Calculated properties

Task: estimate the PBEsol result for tetragonal perovskite BaTiO₃ (remark: without LO-TO splitting).
Answer: highest zone-center phonon frequency 516 cm-1
When it is measured, the highest zone-centre phonon is 515 cm⁻¹ (single crystal, Raman).

Task: estimate the EAM (force field) result for Fe₇Co (space group No. 12).
Answer: volume 11.6 Å³/atom